compound  space group  system  measured  functional  remark  volume [Å³ per atom]
h-boron nitride  -  uniaxial strain ∥ [1-100]: +1.5%  unstrained BN (P63/mmc): volume 9.04 Å³/atom (diffraction)  GFN1-xTB (tight binding)  -  9.3
arsenic pentaselenide  Fdd2  -  -  rev-vdW-DF2  doubtful: it relaxed to a cell whose proportions differ from the given one's by over 8%  29.9
B2 ruthenium aluminide  -  under 2 GPa  RuAl (Pm-3m) at ambient pressure: volume 13.39 Å³/atom (diffraction)  SCAN  -  12.9
NbZr3O8  P-4m2  (001) biaxial strain, ε = -2%  -  PET-OMAD-S (machine-learned potential)  -  10.6
zinc-blende gallium antimonide  -  -  -  PBE  -  29.9
TiWGa6  C2/m  -  -  PET-OMat-S (machine-learned potential)  -  15.6
InGaAl2N4  Cm  (001) biaxial strain, ε = -1%  -  PBEsol  -  11.7
Pb4SeTe3  R-3m  +1.5% uniaxial strain along [11-20]  -  PBE  -  34.1
Eu2Mo2Ni15  R-3m  -  -  PBE+U  -  13.4
HfTi3Si4  Pm  (001) biaxial strain, ε = -3%  -  PBE  -  15.0
Li2AsPS6  Cm  (100) biaxial strain, ε = +2%  -  PET-OMat-S+D3(BJ) (machine-learned potential)  -  20.4
Sc6InN7  R-3m  (0001) biaxial strain, ε = +1.5%  -  MACE-MPA-0 (machine-learned potential)  -  12.0
tetragonal PbTiO3  P4mm  -  volume 12.68 Å³/atom (298 K, diffraction)  revPBE  -  14.7
Au  Fm-3m  -  volume 16.96 Å³/atom (diffraction)  PBEsol  -  17.0
Ti3NbAl2C2  P-6m2  -  -  SevenNet-l3i5 (machine-learned potential)  -  14.2
ZrTiSn2Te8  P2/m  (100) biaxial strain, ε = +1.6%  -  LDA  -  30.1
AlB2N3  P-6m2  -  -  SevenNet-0+D3(BJ) (machine-learned potential)  -  10.0
W2Ti2S3Se5  P3m1  -  -  PBE+D3(BJ)  -  19.4
CuNiMn4O8  F-43m  -  -  MACE-MPA-0 (machine-learned potential)  -  11.3
Ge7Si3  R3m  (0001) biaxial strain, ε = -3%  -  GFN1-xTB (tight binding)  -  22.6
strontium stannate  Imma  -  SrSnO3 (Pnma): volume 13.13 Å³/atom (diffraction)  LDA  -  13.1
Al3B3N5P  Amm2  -  -  LDA  -  11.7
ReMn2Sn  Fm-3m  -  -  PET-OMat-S (machine-learned potential)  -  14.0
Cd4S3Se  Pmm2  (001) biaxial strain, ε = +1.6%  -  r2SCAN  -  26.4
TiSnSi2O8  P3  under 1.5 GPa  -  rigid-ion Morse (force field)  -  19.1
SrCaTiMnO6  Pmmm  +1.5% biaxial strain in the (001) plane  -  PBEsol  -  11.2
Na4Br3Cl  Pm-3m  -  -  BLYP  -  27.9
4H-germanium  P63/mmc  -  Ge (Fd-3m): volume 22.63 Å³/atom (298 K, diffraction)  PBE  -  24.0
ZrTiSi4  F222  uniaxial strain ∥ [010]: +1.6%  -  PET-OMat-S (machine-learned potential)  -  15.7
Pb2BiNbO6  P4/mmm  -  -  PBE  -  15.6
InGaP2  Pmn21  (001) biaxial strain, ε = -2.25%  -  PBE  -  22.9
Cd2ZnS2Se  Cm  -  -  PET-MAD-S 1.6 (machine-learned potential)  -  24.3